We ran GGA-PBEsol on alumotantite (AlTaO4) and found that its unit-cell edge length a is 4.474 Å, its b-axis length is 11.30 Å, its lattice parameter c is 4.767 Å, its mass per unit volume is 7.495 g/cm^3, its nearest-neighbor distance averaged over all atoms is 1.891 Å and its minimum pair distance r_min around Al sites is 1.878 Å. When AlTaO4 (Pbcn) is measured, a = 4.473, b = 11.308, c = 4.775 Å (diffraction, on the paper's own axes) and the density is 7.47 g/cm³ (alumotantite).
When CuMn2BiSe4 [Cm] (+1% uniaxial strain along [010]) is calculated with GGA-PBEsol, the unit-cell edge length a is 13.95 Å, the b-axis length is 4.161 Å, the lattice parameter c is 6.629 Å, the mass per unit volume is 6.043 g/cm^3, the nearest-neighbor distance averaged over all atoms is 2.460 Å and the shortest bond length from Cu to its first coordination sphere is 2.396 Å.